{"compound": "SrSi7N10 (100)", "space_group": "#7", "method": "r2SCAN+rVV10", "remark": "from the mean of two faces 0.5 eV apart", "electron affinity χ from a semilocal functional [eV]": 0.95, "IE (semilocal DFT) [eV]": 5.44}
{"compound": "Heusler Rh2MnSn", "space_group": "Fm-3m", "method": "r2SCAN", "volume per atom [Å^3/atom]": 15.3, "experiment": "volume = 15.20 Å³/atom (diffraction)"}
{"compound": "V5InC2 (011)", "space_group": "#71", "method": "r2SCAN", "work function [eV]": 3.92}
{"compound": "Ti3AlC4", "space_group": "Pm-3m", "system": "interstitial H", "method": "r2SCAN", "binding energy (BE) of one additional H atom [eV]": -0.11, "volume change on inserting one H atom [Å^3]": 2.6, "change in total magnetization of the cell upon insertion of one H atom [μ_B]": 0.00}
{"compound": "NaSn4Se5 (001)", "space_group": "#87", "method": "r2SCAN+rVV10", "work function [eV]": 4.47}
{"compound": "AgCu2SbSe4 (102)", "space_group": "#121", "method": "r2SCAN", "work function [eV]": 5.43}
{"compound": "chalcopyrite CdGeP2", "space_group": "I-42d", "system": "(110) surface", "method": "RPBE", "O adsorption energy (RPBE) [eV]": 0.43}
{"compound": "Mg4TeO7", "space_group": "#216", "method": "HSE06", "magnetization M [μB per atom]": 0.00}
{"compound": "NdZrIr", "space_group": "#62", "method": "r2SCAN", "G [GPa]": 25, "E-modulus [GPa]": 70}
{"compound": "FeGa15Si16O48", "space_group": "P31m", "method": "r2SCAN", "remark": "the magnetic order is undecided", "maximum local magnetic moment [μ_B]": 3.62, "μ_0M_s [T]": 0.06, "magnetic energy difference ΔE = E_other − EFM (lowest-energy other order) [meV per magnetic atom]": 0.0}
{"compound": "cubic potassium aluminate", "method": "HSE06", "theoretical minimum direct band gap [eV]": 4.56}
{"compound": "Ba5Sb2O2", "space_group": "#12", "method": "evGW0", "theoretical Eg [eV]": 1.99}